Calculated properties

| crystal | symmetry | system | method | remark | result | observed |
|---|---|---|---|---|---|---|
| BaMnAs2O8 | C2/m | - | PBE0 | - | calculated E_g 3.86 eV | - |
| C4H5N2O3P | No. 14 | at 4 gigapascals | HSE06+D3(BJ) | doubtful | direction-averaged hole mass m_h (harmonic mean) 3.527 m₀ | - |
| Cl6FeMg | No. 148 | magnetic ordering: ferromagnetic | HSE06 | - | magnetization M 0.25 μ_B/atom | - |
| MoOF4 | C2/c | - | rVV10 | - | atomic volume 14.6 Å^3/atom | MoOF4 (P21/c): volume = 15.25 Å³/atom (diffraction) |